DFT results

We ran DFT (r2SCAN) on Gd2Mn2O7 (Ima2) and found that its incompressibility is 188 GPa.

When AuTaWO$_{6}$ (C222$_{1}$, orthorhombic) is calculated with DFT (r2SCAN), the incompressibility is 136 GPa.

In the lab, Zr3Al3C5 (P63/mmc) shows a bulk modulus of 202 GPa (ceramic). We ran DFT (r2SCAN) on Zr$_{3}$Al$_{3}$C$_{5}$ (P6$_{3}$/mmc, hexagonal) and found that its incompressibility is 206 GPa.

When BeZnGaAlSbAsTe$_{2}$ (R3m, rhombohedral) is calculated with r2SCAN+rVV10, the incompressibility is 60 GPa.

When Ni$_{8}$CrNb$_{15}$O$_{48}$ (P1, triclinic) is calculated with r2SCAN+U, the incompressibility is 156 GPa.

When BaY$_{5}$O$_{8}$ (Pmn2$_{1}$, orthorhombic) is calculated with DFT (r2SCAN), the incompressibility is 130 GPa.

Measurements on CaCuO2 (P4/mmm) find a bulk modulus of 96 GPa. When infinite-layer CaCuO$_{2}$ is calculated with r2SCAN+U, the incompressibility is 136 GPa.

When Fe$_{3}$Co$_{8}$Ni$_{12}$B$_{6}$ (Fm$\bar{3}$m, cubic) is calculated with DFT (r2SCAN), the incompressibility is 237 GPa.

We ran DFT (r2SCAN) on Ge$_{2}$O$_{3}$ (R$\bar{3}$, rhombohedral) and found that its incompressibility is 41 GPa.

When Nd<sub>3</sub>PbSb<sub>4</sub>Se<sub>4</sub>S<sub>8</sub> (P1, No. 1) is calculated with r2SCAN+rVV10, the incompressibility is 46 GPa.

We ran DFT (r2SCAN) on CoNi2Si6 (P-3m1) and found that its incompressibility is 182 GPa.

When PbBiVO5 (P-1) is calculated with DFT (r2SCAN), the incompressibility is 23 GPa.

We ran DFT (r2SCAN) on In$_{2}$Rh$_{2}$O$_{7}$ (Fd$\bar{3}$m, cubic) and found that its incompressibility is 215 GPa.

When Ba$_{4}$Sr$_{3}$Y$_{5}$Al$_{3}$SiO$_{18}$N$_{2}$ (Pm, monoclinic) is calculated with DFT (r2SCAN), the incompressibility is 119 GPa.

When InGaHf$_{2}$Se$_{6}$ (P3m1, trigonal) is calculated with r2SCAN+rVV10, the incompressibility is 33 GPa.

We ran DFT (r2SCAN) on LaMgGa (P-62m) and found that its incompressibility is 53 GPa.